Simulation summary

| compound | space group | case | functional | remark | result | measured |
|---|---|---|---|---|---|---|
| PbCd<sub>3</sub>Se<sub>2</sub>Te<sub>2</sub> | Pm, no. 6 | - | LDA | - | volume 31.3 Å³ per atom | - |
| stannic sulfide | - | 2D sheet, ε<sub>biax</sub> = +4% in plane | PBE+D3 | - | electron effective mass 0.39 electron masses | - |
| Cu<sub>2</sub>CdSnO<sub>4</sub> (copper cadmium tin oxide) | P-3m1, no. 164 | +0.5% (10-10) biaxial strain | PBEsol | doubtful | density of states within about 0.2 eV of the Fermi level 0.426 states/eV per atom | - |
| TaNb<sub>2</sub>C<sub>3</sub> (tantalum niobium carbide) | Immm, no. 71 | +2% (001) biaxial strain, out-of-plane dimension fixed | PET-OMAD-S (machine-learned potential) | without LO-TO splitting | highest zone-center phonon 612 cm⁻¹ | - |
| VPt<sub>2</sub>Se<sub>4</sub>Te<sub>2</sub> | P-3m1, no. 164 | at a pressure of 6 GPa | MS2 | - | magnetic moment 0.19 μB per atom | - |
| Rh2O3(II)-type indium sesquioxide | - | +0.5% (001) biaxial strain | MACE-MPA-0 (machine-learned potential) | - | volume 12.9 Å³ per atom | unstrained In2O3 (R-3c): volume = 12.61 Å³/atom (diffraction) |
| portlandite (CaH<sub>2</sub>O<sub>2</sub>) | - | +4.5% (0001) biaxial strain | PBE+D3(BJ) | - | energy relative to the unstrained cell 15.56 meV/atom; mean in-plane stress, positive in tension 5.267 GPa | - |
| Ruddlesden-Popper Sr<sub>2</sub>ZrO<sub>4</sub> | - | - | r2SCAN | without LO-TO splitting | highest zone-center phonon 597 cm⁻¹ | - |